Computed values

| Crystal | Space group | Case | Method | Result | experimental value |
|---|---|---|---|---|---|
| InAl7 | P4/mmm | - | PBEsol | crystal density 3.627 g cm⁻³; average nearest-neighbor distance ⟨dNN⟩ 2.855 Å; lattice parameter along the a axis 5.889 Å; length of lattice vector c 4.010 Å; mean bond length between the In site and its 12 nearest neighbours 2.950 Å | - |
| Y2Sc2GaN5 | R3m | - | PBEsol | crystal density 5.615 g cm⁻³; average nearest-neighbor distance ⟨dNN⟩ 2.274 Å; lattice parameter along the a axis 3.262 Å; length of lattice vector c 39.23 Å; mean bond length between the Ga site and its 6 nearest neighbours 2.212 Å | - |
| Mg3Cd2O5 | R-3m | - | PBEsol | crystal density 5.797 g cm⁻³; average nearest-neighbor distance ⟨dNN⟩ 2.171 Å; lattice parameter along the a axis 3.106 Å; length of lattice vector c 38.85 Å; mean bond length between the Cd site and its 6 nearest neighbours 2.335 Å | - |
| WMn2Al | Fm-3m | - | PBE | crystal density 10.41 g cm⁻³; average nearest-neighbor distance ⟨dNN⟩ 2.552 Å; lattice parameter along the a axis 5.893 Å; mean bond length between the Mn site and its 8 nearest neighbours 2.552 Å | - |
| Ge7C | P3m1 | - | LDA | crystal density 5.511 g cm⁻³; average nearest-neighbor distance ⟨dNN⟩ 2.260 Å; lattice parameter along the a axis 3.798 Å; length of lattice vector c 12.55 Å; mean bond length between the C site and its 4 nearest neighbours 2.190 Å | - |
| β-brass (CuZn) | - | - | PBEsol | crystal density 8.722 g cm⁻³; average nearest-neighbor distance ⟨dNN⟩ 2.517 Å; lattice parameter along the a axis 2.906 Å; mean bond length between the Cu site and its 8 nearest neighbours 2.517 Å | density = 8.32 g/cm³ (zhanghengite, calculated from X-ray cell), a = 2.951 Å (CsCl type (B2)) |
| lead metastannate | P4mm | - | PBE | crystal density 8.699 g cm⁻³; average nearest-neighbor distance ⟨dNN⟩ 2.160 Å; lattice parameter along the a axis 4.128 Å; length of lattice vector c 4.189 Å; closest interatomic contact involving lead 2.589 Å | PbSnO3 (phase not stated): density = 8.1 g/cm³ |
| PbCdSe2 | P-6m2 | - | r2SCAN+rVV10 | crystal density 5.730 g cm⁻³; average nearest-neighbor distance ⟨dNN⟩ 2.700 Å; lattice parameter along the a axis 4.295 Å; length of lattice vector c 17.33 Å; mean bond length between the Cd site and its 3 nearest neighbours 2.556 Å | - |
| anti-K2NiF4-type Ca4Bi2O | - | - | PBE | crystal density 5.226 g cm⁻³; average nearest-neighbor distance ⟨dNN⟩ 2.727 Å; lattice parameter along the a axis 4.766 Å; length of lattice vector c 16.63 Å; mean bond length between the Bi site and its 9 nearest neighbours 3.354 Å | a = 4.719 Å |
| Ta2MoSi6 | I4/mmm | - | r2SCAN | crystal density 8.178 g cm⁻³; average nearest-neighbor distance ⟨dNN⟩ 2.634 Å; lattice parameter along the a axis 3.246 Å; length of lattice vector c 24.14 Å; mean bond length between the Ta site and its 10 nearest neighbours 2.679 Å | - |
| KSrHfBiO6 | F-43m | (001)-plane biaxial strain: +1.5% | PBEsol | crystal density 7.008 g cm⁻³; average nearest-neighbor distance ⟨dNN⟩ 2.241 Å; minimum first-shell distance around Bi 2.064 Å; longest Bi–X distance (X = first-shell neighbor) 2.109 Å; ε⊥ (normal to the (001) plane) -0.572 % | - |
| InAsO4 | Cmmm | - | r2SCAN | crystal density 6.386 g cm⁻³; average nearest-neighbor distance ⟨dNN⟩ 1.875 Å; lattice parameter along the a axis 6.423 Å; unit-cell edge length b 6.814 Å; length of lattice vector c 3.015 Å; mean bond length between the As site and its 6 nearest neighbours 1.874 Å | - |
| Sr2ZrHfO6 | P4mm | - | PBEsol | crystal density 6.426 g cm⁻³; average nearest-neighbor distance ⟨dNN⟩ 2.170 Å; lattice parameter along the a axis 4.106 Å; length of lattice vector c 8.292 Å; closest interatomic contact involving zirconium 2.028 Å | - |
| AlGa3P4 | Cm | - | LDA | crystal density 3.779 g cm⁻³; average nearest-neighbor distance ⟨dNN⟩ 2.338 Å; lattice parameter along the a axis 14.20 Å; unit-cell edge length b 3.814 Å; length of lattice vector c 6.601 Å; β (conventional cell) 117.7 ° | - |
| Ba2TiNbO6 | P4/mmm | - | PBE | crystal density 6.229 g cm⁻³; average nearest-neighbor distance ⟨dNN⟩ 2.198 Å; lattice parameter along the a axis 4.086 Å; length of lattice vector c 8.167 Å; mean bond length between the Ti site and its 6 nearest neighbours 2.045 Å | - |
| zinc-blende SiGe | F-43m | - | PBE | crystal density 3.817 g cm⁻³; average nearest-neighbor distance ⟨dNN⟩ 2.423 Å; lattice parameter along the a axis 5.596 Å; mean bond length between the Si site and its 4 nearest neighbours 2.423 Å | - |